DFT results

GaBAs2 in P-4m2, at 9 GPa
functional: HSE
calculated band gap: 1.0 eV

ZnCaBa<sub>2</sub> in Cmm2, #35
functional: HISS+SOC
calculated band gap: 0.0 eV

Al<sub>2</sub>GeSe in I-42d, #122, (001) plane strained biaxially by +2%
functional: DD-RSH-CAM
calculated band gap: 1.9 eV

HgAu<sub>2</sub>SiS<sub>2</sub>Se<sub>2</sub> in C2, #5
functional: HSE
calculated band gap: 2.7 eV

ordered SrBr<sub>0.75</sub>Cl<sub>1.25</sub> in Pm, #6, +5.4% [100]/[010] shear strain
functional: HSE
calculated band gap: 6.2 eV

ordered HgSe<sub>0.5</sub>Te<sub>0.5</sub> in P3m1, #156, in the Cd<sub>2</sub>SeTe lattice
functional: r2SCAN+SOC
calculated band gap: 0.0 eV

CsTl2InBr4 in P2/m
functional: DD-r2SCANH
calculated band gap: 3.8 eV

SnAuHf in F-43m, #216
functional: LDA
calculated band gap: 0.0 eV

Li<sub>2</sub>KRbSe<sub>2</sub> in P4mm, #99
functional: DD-r2SCANH
calculated band gap: 4.3 eV

InNi<sub>2</sub>Ba<sub>2</sub> in R-3m, #166, P = 2 GPa
functional: LDA
calculated band gap: 0.0 eV

β-GaSe in P6<sub>3</sub>/mmc, #194, (10-10) plane strained biaxially by +2%
functional: r²SCAN
calculated band gap: 1.5 eV
measured: unstrained GaSe (P63/mmc): band gap = 2.0 eV

BaSr2Sb2 in P-3m1
functional: B1WC
calculated band gap: 1.0 eV

Pb<sub>2</sub>CdAs<sub>2</sub> in R-3m, #166
functional: HSE12s
calculated band gap: 0.0 eV

BiInK<sub>2</sub>I<sub>6</sub> in R-3, #148
functional: HSE
calculated band gap: 1.6 eV

Zn<sub>2</sub>MgO<sub>3</sub> in I4/mmm, #139, P = 1.5 GPa
functional: GW (G₀W₀@r2SCAN)
calculated band gap: 3.6 eV
measured: Zn2MgO3 (alloy, P63mc): band gap = 3.99 eV (film, optical transmission)

ordered AlP<sub>0.5</sub>Sb<sub>0.5</sub> in R3m, #160, +2.25% strain applied along the [0001] axis
functional: HSE
calculated band gap: 0.9 eV